First-principles data

Crystal  Space group  Method  Remark  Result  expt.
CrTi<sub>2</sub>O<sub>6</sub>  P4<sub>2</sub>/mnm  r²SCAN+U  -  maximum on-site magnetic moment 1.75 Bohr magnetons; saturation magnetization 0.26 T; E(lowest non-FM order) − E(FM) 4.9 meV per magnetic atom  -
U3TiBi3Sb2  P63/mcm  r²SCAN  -  magnetic moment per atom 0.32 μB/atom  -
Cs<sub>3</sub>LiPb<sub>4</sub>  Pmmn  HSE06  -  computed smallest valence-to-conduction band separation at the same k-point 1.18 eV  -
Cu<sub>2</sub>Hg<sub>4</sub>S<sub>5</sub>  Amm2  r²SCAN  -  average volume per atom 23.2 Å^3/atom  -
Li<sub>2</sub>AlCrS<sub>4</sub>  R-3m  PBE  -  average volume per atom 15.9 Å^3/atom  -
Ni<sub>5</sub>O<sub>8</sub>  C2/m  r²SCAN  -  formation energy per atom -1.02 eV per atom  -
FeRuF<sub>6</sub>  P321  r²SCAN+rVV10  -  maximum on-site magnetic moment 3.95 Bohr magnetons; saturation magnetization 0.00 T; E(lowest non-FM order) − E(FM) -77 meV per magnetic atom  -
KPd<sub>3</sub>  Pm-3m  r²SCAN  -  crystal density 8.25 g/cc; energy of cohesion 2.96 eV per atom; N(E<sub>F</sub>) 0.707 per eV per atom  -
Se<sub>4</sub>S<sub>4</sub> (selenium monosulfide)  P2/c  r²SCAN+rVV10  -  relative mass taken up as O<sub>2</sub> in the first step 28.8 %  -
Cs<sub>2</sub>CoO<sub>3</sub>  Cmcm  r²SCAN+U  -  maximum on-site magnetic moment 2.85 Bohr magnetons; saturation magnetization 0.00 T; E(lowest non-FM order) − E(FM) -296 meV per magnetic atom  -
Cs2Tl4SbF9  P1  HSE06  -  computed smallest valence-to-conduction band separation at the same k-point 3.97 eV  -
Cs<sub>2</sub>ZnPdF<sub>6</sub>  Fm-3m  r²SCAN+rVV10  -  formation energy per atom -2.49 eV per atom  -
RbMnCrS<sub>2</sub>  I-4m2  r²SCAN  -  average volume per atom 22.2 Å^3/atom  -
Fe<sub>2</sub>Si<sub>3</sub>  P-4c2  r²SCAN  -  average volume per atom 11.7 Å^3/atom  -
CsCr2OS2  Pmma  r²SCAN+rVV10  -  magnetic moment per atom 0.00 μB/atom  -
Cs<sub>3</sub>EuCl<sub>6</sub>  P2<sub>1</sub>/c  PBE  -  crystal density 3.10 g/cc; energy relative to competing phases 7 meV/atom; energy of cohesion 3.33 eV per atom  -
VPH<sub>4</sub>Cl<sub>3</sub>  P6<sub>3</sub>mc  r²SCAN  -  average volume per atom 16.6 Å^3/atom  -
MgThF<sub>6</sub>  Fm-3m  PBE0  -  magnetic moment per atom 0.00 μB/atom  -
Na<sub>4</sub>CuMn<sub>5</sub>O<sub>10</sub>  C2/m  r²SCAN  -  computed smallest valence-to-conduction band separation at the same k-point 0.84 eV  -
RbMnFeS3  C2/c  r²SCAN+rVV10  -  formation energy per atom -1.04 eV per atom  -
K<sub>2</sub>Sr(O<sub>2</sub>)<sub>2</sub>  P-4m2  r²SCAN  -  average volume per atom 16.0 Å^3/atom  -
Cs<sub>2</sub>LuAlO<sub>4</sub>  Pca2<sub>1</sub>  r²SCAN  -  magnetic moment per atom 0.00 μB/atom  -
P<sub>4</sub>S<sub>6</sub>I<sub>2</sub>  P1  r²SCAN+D4  -  magnetic moment per atom 0.00 μB/atom  -
BaTeO<sub>3</sub> (barium tellurite)  P2<sub>1</sub>3  PBE  -  formation energy per atom -1.90 eV per atom  -
LuNi<sub>4</sub>Bi  F-43m  r²SCAN  -  magnetic moment per atom 0.28 μB/atom  -
LiNbO3-type FeScO<sub>3</sub>  -  r²SCAN+rVV10  -  maximum on-site magnetic moment 3.75 Bohr magnetons; saturation magnetization 0.00 T; E(lowest non-FM order) − E(FM) -244 meV per magnetic atom  ordered moment 3.71 μB (for Fe, roughly, at 5 K)
BiMnO<sub>2</sub>(OH)  Cc  BEEF-vdW  -  magnetic moment per atom 0.00 μB/atom  -
LaMn<sub>12</sub>B<sub>6</sub>  C2/m  r²SCAN  -  maximum on-site magnetic moment 2.93 Bohr magnetons; saturation magnetization 0.00 T; magnitude of the spin polarisation of the Fermi-level density of states 0.0 %; E(lowest non-FM order) − E(FM) -123 meV per magnetic atom  -
CuBe8C4  Pm-3m  r²SCAN+rVV10  -  average volume per atom 7.3 Å^3/atom  -
MnPtO<sub>4</sub>  Cmmm  r²SCAN  -  magnetic moment per atom 0.00 μB/atom  -
TmAu  Cmcm  PBE  4f levels left out  computed energy gap 0.00 eV  -
Pb2MnF6  C2/m  r²SCAN  -  average volume per atom 14.9 Å^3/atom  -